Simulation summary

Crystal, Symmetry, System, Functional, Remark, Calculated bandgap energy [eV], measured
Y3Sc2Al3O12, Ia-3d, on the r2SCAN structure, B3LYP, -, 6.48, "band gap 6.0 eV (garnet, 298 K)"
CsDyTe₃Zn, Cmcm, r2SCAN+rVV10 optimized structure, HISS, 4f levels left out, 2.32, "band gap 2.12 eV (orthorhombic, approximate)"
B₃Ba₅FO₉, Pnma, based on the r2SCAN crystal structure, G0W0 from r²SCAN, -, 6.62, "optical gap 5.3 eV (orthorhombic, Sr5(BO3)3F type, single crystal, 300 K, optical absorption)"
Cd4P2I3, Pbca, on the r2SCAN+rVV10 structure, "G0W0 from r²SCAN, plus r²SCAN's shift by spin-orbit coupling", -, 2.49, -
CdCsInTe₃, C2/c, r2SCAN+rVV10 optimized structure, mBJ, -, 2.03, band gap 1.78 eV (monoclinic)
geversite (PtSb₂), -, -, HSE, -, 0.09, "band gap 0.1 eV (indirect, approximate, optical absorption)"
Cu₂MgS₄Si, Pmn2₁, based on the r2SCAN crystal structure, DD-RSH-CAM with spin-orbit coupling, -, 3.82, band gap 3.2 eV (orthorhombic)
Cl₅Pb₂Rb, P2₁/c, r2SCAN+rVV10 optimized structure, mBJ, -, 4.78, band gap 4.83 eV (monoclinic)
CsNbB2O6, Pmn21, -, B3LYP, -, 5.39, -
alpha-O₃SiSr, -, -, SCAN, -, 5.24, -
BLiO₃Sr, P2₁/c, -, r²SCAN+D3, -, 5.35, "BLiO3Sr (P21/c): optical gap 5.81 eV (powder, sol-gel phosphor host, Gd-doped samples studied, diffuse reflectance)"
B₂H₄O₄, P2₁/c, -, r²SCAN, -, 5.25, -
sapphire (Al₂O₃), -, based on the r2SCAN crystal structure, r²SCAN0, -, 9.45, "band gap 8.7 eV (α, single crystal)"
scheelite-type BaWO4, I41/a, on the r2SCAN structure, "G0W0 from r²SCAN, plus r²SCAN's shift by spin-orbit coupling", -, 7.31, -
half-Heusler NiSnTi, -, -, vdW-DF-cx, -, 0.46, -
siderite (CFeO₃), R3̄c, -, r²SCAN, -, 1.03, -
diamond-cubic Ge, Fd-3m, on the r2SCAN structure, HSE, -, 0.78, -
γ-CuBr, F-43m, -, optB86b-vdW, -, 0.44, band gap 2.94 eV (298 K)
ISSc, Pmmn, r2SCAN+rVV10 optimized structure, evGW0, -, 3.74, -
Cs₃I₉Sb₂, P3̄m1, r2SCAN+rVV10 optimized structure, HISS, -, 1.98, band gap 2.05 eV (layered perovskite)
AsI3, R-3, -, HSE06+D3, -, 2.77, "band gap 2.31 eV (90 K, indirect, optical absorption)"
antifluorite K₂Te, -, -, r²SCAN, -, 2.59, -
BiMn₂O₅, Pbam, -, HSEsol, -, 2.88, band gap 1.2 eV (approximate value)
CeClMoO₄, Pc, -, B3LYP, -, 3.29, -